DFT results

Au1 Cu3, thin (111)-oriented layer, about 11 Å thick by r²SCAN -> density of states within about 0.2 eV of the Fermi level 0.355 states/eV per atom
InAl2N3 in Cm by DFT-LDA -> volume 12 Å³ per atom
orthorhombic Mn3 Sb2 Ta3 in Pmm2 by GGA-PBE -> lattice constant a 5.076 Å, lattice constant b 5.208 Å, lattice constant c 5.044 Å
tetragonal Bi1 Cu1 O1 Te1 in P4/nmm, N_O, 1 in 8 by GGA-PBE -> density of states within about 0.4 eV of the Fermi level 0.176 states/eV per atom
CoFe in Cmme by GGA-PBE -> lattice constant a 2.814 Å, lattice constant b 4.028 Å, lattice constant c 8.034 Å, density 8.372 g/cm³, mean distance to the nearest neighbour 2.441 Å, shortest distance between two atoms 2.441 Å; vs observed: CoFe (phase not stated): density 8.3 g/cm³ (Permendur, nominal 50% Co)
trigonal Ni1 Pd5 in P-3m1, Au_Pd (site 1 of 3), 1 in 20 by GGA-PBE -> lattice constant a 2.774 Å, lattice constant c 13.36 Å, mean distance from the doped site to its 12 nearest neighbours 2.805 Å, change in volume per atom 0.714 %
monoclinic Mo1 S4 W1 in Pm by PBE+D3(BJ) -> volume 17 Å³ per atom
Cd3Hg3Se2Te4 in P1, Al substituting for Hg (site 1 of 3), 1 in 6 by WC (remark: doubtful: it includes the strain energy of another functional's geometry) -> substitution energy 0.0 eV
monoclinic Al4 N6 Sc1 Y1 in Cm, C_N (next to 3 Al and 1 Sc), 1 in 18 by r²SCAN -> net spin moment of the cell 1 μB, largest spin moment on one atom 0.352 μB
tetragonal Cu1 O2 Sn1 in P4mm, atomically thin sheet, 4 layers by PBE+D3 (remark: doubtful) -> work function 5.2 eV
In2AlP2As in P3m1, (11-20) surface, 8.3 Å film by GGA-PBE -> electron affinity 3.9 eV
tetragonal Co1 Fe1 Ni1 in I4mm by EAM (force field) (remark: without LO-TO splitting) -> highest zone-center phonon 263 cm⁻¹
Al2PAs in R3m, neutral P vacancy, 28-atom cell by HSE06+D3(BJ) -> calculated widest gap near the Fermi level 1.425 eV, calculated gap between filled and empty levels 0.000 eV, net spin moment of the cell 1 μB, largest spin moment on one atom 0.057 μB
triclinic Ge2 O8 Si1 Sn1 in P1 by RPBE+D3 -> electron effective mass 0.57 electron masses
3C-SiC, Ga_Si, 1 in 16 by GGA-PBEsol (remark: doubtful) -> substitution energy 2.5 eV
Ba2ZrSnO6 in P4/mmm, Ga substituting for Sn, 1 in 4 by vdW-DF-cx -> calculated widest gap near the Fermi level 2.426 eV, calculated gap between filled and empty levels 0.000 eV; vs observed: undoped BaZr0.5Sn0.5O3 (alloy, Pm-3m): band gap 4.2 eV (UV-vis diffuse reflectance at room temperature)
(10-10) trigonal Mo2 W1 surface in P-3m1, 3.8 Å film by r²SCAN (remark: doubtful: it includes the strain energy of another functional's geometry) -> surface energy 3.2 J/m²
monoclinic Hg2 I1 O1 in C2/c, atomically thin sheet, 1 layer by MACE-MPA-0 (machine-learned potential) (remark: doubtful: it includes the strain energy of another functional's geometry) -> formation energy -0.3 eV per atom
tetragonal Pb2 Se1 Sn2 Te3 in I4/mmm by GGA-PBEsol -> density 7.401 g/cm³, mean distance to the nearest neighbour 3.095 Å, lattice constant a 6.308 Å, lattice constant c 12.56 Å, mean distance from Te to its 6 nearest neighbours 3.164 Å, mean distance from Se to its 6 nearest neighbours 3.108 Å
MgO in Fm-3m, (001) surface, 17.0 Å film by r²SCAN -> ionization energy 5.5 eV; vs observed: MgO (Fm-3m): ionisation energy 9.1 eV (UPS)
(110) cubic Al1 Co1 Mn1 Si1 surface in F-43m, 4.0 Å film by MACE-MPA-0 (machine-learned potential) -> surface energy 1.4 J/m²
rhombohedral K4 Nb3 S12 Ta1 in R3m by PET-MAD-S 1.6 (machine-learned potential) (remark: doubtful: the cell and its end members may not have kept one structure) -> energy of mixing from KNbS3 and KTaS3 in the R3m structure 0.212 meV/atom
rhombohedral Ge1 Si7 in R3, C_Ge, 1 in 4 by GGA-PBEsol -> lattice constant a 9.220 Å, lattice constant c 5.694 Å, mean distance from the doped site to its 4 nearest neighbours 1.956 Å, change in volume per atom -4.471 %
O2-LiCoO2 in P63mc, (11-20) surface, 5.6 Å film by PBE+U -> ionization energy 4.9 eV